Calculated properties

[MS-B86bl] Rb2SrMgBi2 (P-4m2, no. 115): cell volume per atom = 43.8 Å^3/atom
[GGA-PBEsol] In3GaN3Sb (Pmm2, no. 25): cell volume per atom = 17.6 Å^3/atom
[r2SCAN meta-GGA] Ta3Mo4 (R-3m, no. 166): cell volume per atom = 16.5 Å^3/atom
[PET-MAD-S 1.6 (machine-learned potential)] MgAgI3 (R-3): cell volume per atom = 34.6 Å^3/atom
[r2SCAN meta-GGA] VCrB2 (Amm2, no. 38), at 5 GPa: cell volume per atom = 8.4 Å^3/atom
[HSE06 hybrid DFT] VTiSiC3 (P3m1, no. 156), at 6 GPa: cell volume per atom = 11.1 Å^3/atom
[mBEEF] Ba2TeSe2S (P1, no. 1): cell volume per atom = 35.5 Å^3/atom
[OFR2] CaAgAs (I4/mmm, no. 139): cell volume per atom = 21.5 Å^3/atom; vs measured: CaAgAs (P-62m): volume = 21.32 Å³/atom (diffraction)
[GGA-PBEsol] anti-ThCr2Si2-type La2BiO2, +0.8% (001) biaxial strain: cell volume per atom = 23.1 Å^3/atom
[r2SCAN meta-GGA] 15R-zinc sulphide (R3m, no. 160), +1.2% axial strain in the [11-20] direction: cell volume per atom = 19.7 Å^3/atom; vs measured: unstrained ZnS (15-layer polytype, R3m): volume = 19.85 Å³/atom (diffraction)
[PET-OMat-S (machine-learned potential)] TaPtTl (F-43m): cell volume per atom = 21.1 Å^3/atom
[MS2] RbLi2SbBr6 (R-3, no. 148), -0.8% (0001) biaxial strain: cell volume per atom = 34.0 Å^3/atom
[TM] AuCu4Sb (F-43m, no. 216): cell volume per atom = 13.9 Å^3/atom
[SOGGA] KRb2CuO2 (I4/mmm, no. 139): cell volume per atom = 23.2 Å^3/atom
[HSE06 hybrid DFT] Hf4GaSi (I422, no. 97): cell volume per atom = 19.3 Å^3/atom
[DFT-LDA] Pb7Sn3 (C2/m, no. 12): cell volume per atom = 28.3 Å^3/atom